Simulation summary

Q: What does GFN1-xTB (tight binding) give for In4SbAs3 [P-43m, cubic] (+1% equibiaxial strain in (001)) (remark: without LO-TO splitting)?
A: The highest zone-center phonon frequency is 218 cm-1.

Q: What does DFT-PBE give for Co2HgCd [Fm-3m] (remark: not the ground state)?
A: The net magnetic moment is 0.00 μB/atom.

Task: estimate the DFT-PBE result for CuSc2PbO6 [P-6m2, hexagonal].
Answer: formation energy -1.93 eV/atom

Task: estimate the DFT-PBE result for TaMoN2 [P-3m1, trigonal] (+1.6% equibiaxial strain in (10-10)).
Answer: density of states within about 0.2 eV of the Fermi level 0.417 states/eV per atom, mean Fermi velocity 5.801 10⁵ m/s, energy relative to the unstrained cell 11.33 meV/atom and mean in-plane stress, positive in tension 10.51 GPa

Task: estimate the DFT-PBEsol result for YGaAlN3 [I4mm, tetragonal].
Answer: mean electron effective mass 0.14 m_e

Q: What does DFT-PBEsol give for Fe2CoAl [P4/mmm, tetragonal]?
A: The lowest optical phonon at the zone centre (negative if imaginary) is 152.4 cm⁻¹.

Task: estimate the r2SCAN+rVV10 result for TiCrCN [R3m, rhombohedral] (remark: not the ground state).
Answer: density of states within about 0.2 eV of the Fermi level 0.355 states/eV per atom, mean Fermi velocity 3.790 10⁵ m/s, spin polarisation near the Fermi level 48.98 % and largest spin moment on one atom 2.537 μB

Task: estimate the DFT-PBE result for face-centered cubic Co.
Answer: elastic Debye temperature 499.5 K
In the lab, it shows a Debye temperature of 410 K (cubic).

Q: What does LAK give for W3MoO12 [P4/mmm, tetragonal] (remark: doubtful)?
A: The hole mass (harmonic mean over directions) is 1.739 m_e.

Q: What does DFT-PBEsol give for HfO2 [Pca21] (+2% uniaxial strain along [100]) (remark: doubtful)?
A: The mean electron effective mass is 1.56 m_e.

Q: What does PET-OMat-S+D3(BJ) (machine-learned potential) give for Sb2Te3 [R-3m]?
A: The elastic constant C44 is 21.87 GPa.

Q: What does DFT-PBEsol give for CoCuIr4O8 [F-43m, cubic]?
A: The density is 10.71 g/cm³, the mean distance to the nearest neighbour is 2.026 Å, the lattice constant a is 8.582 Å and the mean distance from the Ir site to its 6 nearest neighbours is 2.055 Å.

Q: What does DFT-PBEsol give for PtInSn [F-43m]?
A: The formation energy is -0.52 eV/atom.

Task: estimate the MEAM (force field) result for wurtzite AlN (+1% axial strain in the [11-20] direction) (remark: without LO-TO splitting).
Answer: highest zone-center phonon frequency 803 cm-1
In experiments on AlN (F-43m), the highest zone-centre phonon is 646 cm⁻¹ (film, infrared spectroscopic ellipsometry).

Task: estimate the MEAM (force field) result for Fe2Co3Ni2 [I4mm, tetragonal].
Answer: lowest optical phonon at the zone centre (negative if imaginary) 83.13 cm⁻¹

Q: What does DFT-PBEsol give for CdTa2O6 [C2/m, monoclinic]?
A: The density is 7.891 g/cm³, the mean distance to the nearest neighbour is 1.920 Å, the lattice constant a is 9.981 Å, the lattice constant b is 3.791 Å, the lattice constant c is 7.059 Å and the β of the conventional cell is 116.0 °.